Calculated properties

SevenNet-l3i5+D3(BJ) (machine-learned potential) predicts that AgSbO2 (P4mm, tetragonal) has a min. optical phonon freq. at Γ (imag. as negative) of 81.84 cm-1.

PBEsol gives LiNa2CuSe2 (P-6m2, hexagonal) (+1% (0001) biaxial strain, out-of-plane dimension fixed) an energy relative to the unstrained structure of 1.568 meV atom⁻¹ and an average in-plane stress (tensile positive) of 1.331 GPa.

MACE-MPA-0 (machine-learned potential) gives WNbCSi (R3m, rhombohedral) (+1.2% biaxial strain parallel to (0001)) an energy relative to the unstrained structure of 2.562 meV atom⁻¹ and an average in-plane stress (tensile positive) of 2.491 GPa.

PBEsol gives alpha-Zr (P63/mmc) a ρ0 × λ (∥ c) of 9.360 10⁻¹⁶ Ω m².

SevenNet-l3i5 (machine-learned potential) gives PtAu4 (Immm, orthorhombic) a V/N of 17.5 Å^3/atom.

r2SCAN+rVV10 gives YScInN3 (Imm2) (+1.8% shear strain between [001] and [100]) (remark: doubtful) a hole effective mass (harmonic mean over directions) of 0.634 m0.

PBEsol predicts that C15 HfZn2 (Fd-3m, cubic) has a DOS within ~0.2 eV of EF of 1.164 states/eV per atom, a GH of 64.17 GPa, an isotropic Young's modulus in the Voigt–Reuss–Hill (VRH) scheme of 164.5 GPa, an elastic tensor component C11 of 210.5 GPa, an elastic tensor component C12 of 83.27 GPa and an elastic tensor component C44 of 64.54 GPa.

LDA+SOC gives B1 InN (+1.6% biaxial strain parallel to (001)) a computed band gap of 0.00 eV. Experimentally, unstrained InN (P63mc) has a band gap of 0.7 eV (photoluminescence).

PBE0 gives rock salt CaSe (uniaxially strained by +2.4% along [111], zero transverse strain) a computed minimum direct energy gap of 4.806 eV. Experimentally, unstrained CaSe (NaCl structure, Fm-3m) has a smallest direct gap of 4.9 eV (2 K, at X).

RPBE gives MnCoTe2 (P-3m1, trigonal) a heat of formation of -0.02 eV per atom.

PBE predicts that beta-PbF2 (remark: without LO-TO splitting) has a maximum zone-center phonon frequency (no LO-TO splitting) of 237 cm-1. Experimentally, PbF2 (Fm-3m) has a highest zone-centre phonon of 257 cm⁻¹ (300 K, Raman scattering).

PET-MAD-S 1.6 (machine-learned potential) predicts that AuAg2Sn (Fm-3m) (on the lattice of LiAg2Sn) has a min. optical phonon freq. at Γ (imag. as negative) of 89.21 cm-1.